Simulation summary

compound	symmetry	case	functional	remark	result	experiment
LiCaAlF6	P-31c	-	vdW-DF-cx	-	bulk modulus B_0 68 GPa	-
bismuth oxyselenide	#139	-	BEEF-vdW	-	theoretical bandgap energy 0.41 eV	-
delta-molybdenum mononitride	#186	-	vdW-DF-cx	-	unit cell dimension a 5.697 angstrom; lattice parameter c 5.639 angstrom	a = 5.725, c = 5.608 Å (hexagonal, superstructure cell with doubled axes)
monoclinic hafnium dioxide	#14	-	r2SCAN+rVV10, corrected for spin-orbit coupling	-	ΔH_f -3.86 eV atom⁻¹	formation enthalpy -1144.7 kJ/mol (monoclinic, 298 K)
szomolnokite (FeSO4·H2O)	-	-	r2SCANh	-	bulk modulus B_0 52 GPa	bulk modulus 45 GPa (high-pressure diffraction)
wulfenite (lead(II) molybdate)	#88	-	optB88-vdW	without LO-TO splitting	ω_max(Γ) 853 cm⁻¹	highest zone-centre phonon 876 cm⁻¹ (tetragonal wulfenite, powder, Raman spectroscopy)
double perovskite lanthanum magnesium titanate	-	-	rVV10	-	unit cell dimension a 5.610 angstrom; lattice parameter b 5.653 angstrom; lattice parameter c 9.716 angstrom; unit-cell angle β 125.19 deg	a = 5.564 Å (powder XRD, on the paper's own axes)
Sn2BaS5	#56	-	LAK	-	unit cell dimension a 6.763 angstrom; lattice parameter b 10.875 angstrom; lattice parameter c 11.725 angstrom	a = 6.674, b = 10.607, c = 11.394 Å (293 K, diffraction, on the paper's own axes)
orthorhombic strontium hafnium oxide	#62	geometry optimized with r2SCAN	G0W0 from PBE	-	theoretical bandgap energy 6.24 eV	SrHfO3 (Pnma): band gap 6.1 eV (film, spectroscopic ellipsometry)
titanite-type CaSi2O5	#15	-	r2SCAN+rVV10	-	C33 388 GPa; C44 23.3 GPa; C66 96.5 GPa	-
Rb2ZrF6	P-3m1	-	r2SCANh	without LO-TO splitting	ω_max(Γ) 585 cm⁻¹	-
AlInP2	#122	-	PBE0	-	average volume per atom 22.8 Å^3/atom	-
orthorhombic germanium monoselenide	-	-	HSE06 hybrid DFT	-	theoretical minimum direct band gap 1.37 eV	smallest direct gap 1.21 eV (orthorhombic layered, 300 K, photoreflectance)
zircon-type LuPO4	I41/amd	-	LAK	-	effective isotropic shear modulus μ 77.9 GPa; polycrystalline Young's modulus E 203 GPa; isotropic Poisson ratio ν 0.301; C11 322 GPa; C12 34.6 GPa; C13 110 GPa	shear modulus 73.3 GPa (Hill average of elastic constants measured by Brillouin scattering), Young's modulus 192.1 GPa (Hill average of elastic constants measured by Brillouin scattering), Poisson's ratio 0.31 (Hill average of elastic constants measured by Brillouin scattering), C11 320 GPa (Brillouin scattering), C12 36 GPa (Brillouin scattering), C13 115 GPa (Brillouin scattering)
β-gallia	-	-	r2SCAN meta-GGA	-	average volume per atom 10.6 Å^3/atom	volume 10.44 Å³/atom (273 K, diffraction)
lanthanum copper oxyselenide	#129	-	B3LYP	-	theoretical bandgap energy 2.87 eV	band gap 2.82 eV (tetragonal, direct)
2H-zinc(II) sulfide	-	-	r2SCAN meta-GGA	-	unit cell dimension a 3.806 angstrom; lattice parameter c 6.245 angstrom	a = 3.81, c = 6.23 Å (wurtzite)
calcite calcium carbonate	#167	-	RPBE	of the electrons alone, at long wavelengths	n 1.63; linear birefringence 0.181	refractive index 1.58 (powder, pigment average, visible), size of the birefringence 0.172 (chalk pigment)
smithsonite (zinc(II) carbonate)	-	-	revPBE+D3	-	ΔH_f -1.35 eV atom⁻¹	formation enthalpy -812.78 kJ/mol (298.15 K)
ferroelectric strontium bismuth niobium oxide	-	-	HSE06 hybrid DFT	-	unit cell dimension a 25.106 angstrom; lattice parameter b 5.568 angstrom; lattice parameter c 5.621 angstrom	a = 25, b = 5.506, c = 5.506 Å (diffraction, on the paper's own axes)
cubic ruthenium diselenide	-	-	HSE06+D3	-	unit cell dimension a 5.863 angstrom	a = 5.933 Å (pyrite)
Cr3C2	Pnma	-	rVV10	-	unit cell dimension a 5.517 angstrom; lattice parameter b 2.805 angstrom; lattice parameter c 11.530 angstrom	a = 5.553 Å (on the paper's own axes)
FeSi-type osmium monosilicide	#198	-	r2SCANh	-	theoretical bandgap energy 1.10 eV	band gap 0.34 eV (cubic FeSi type, 300 K)
lithium nickel phosphate	#62	-	HSE06+D3	D3 may have made this false	average volume per atom 9.6 Å^3/atom	volume 9.81 Å³/atom (diffraction)
NaBH4	P42/nmc	-	r2SCANh	-	bulk modulus B_0 22 GPa	bulk modulus 22.2 GPa (tetragonal)
NiSc	#221	-	B3LYP	-	unit cell dimension a 3.176 angstrom	a = 3.171 Å (diffraction)
pyrite-type SiAs2	Pa-3	-	rev-vdW-DF2	-	unit cell dimension a 6.085 angstrom	a = 6.023 Å (diffraction)
hcp technetium	#194	-	r2SCAN meta-GGA	-	unit cell dimension a 2.736 angstrom; lattice parameter c 4.380 angstrom	a = 2.738, c = 4.393 Å (hcp (Mg type), 298 K)
cubic perovskite rubidium calcium trifluoride	-	-	r2SCAN0	-	theoretical minimum direct band gap 10.13 eV	band gap 10.9 eV
rock salt vanadium mononitride	#225	-	vdW-DF2	-	C33 403 GPa; C44 114 GPa; C66 114 GPa	VN (cubic, Fm-3m): C44 132 GPa (epitaxial single-crystal film on MgO(001), 2.6 um thick, SAW velocity directional variation)
caesium hexafluorohafnate	#164	-	rev-vdW-DF2	-	ΔH_f -3.58 eV atom⁻¹	-
alpha-GeTe	R3m	-	optB86b-vdW	-	unit cell dimension a 4.204 angstrom; lattice parameter c 10.731 angstrom	a = 4.17, c = 10.66 Å (rhombohedral)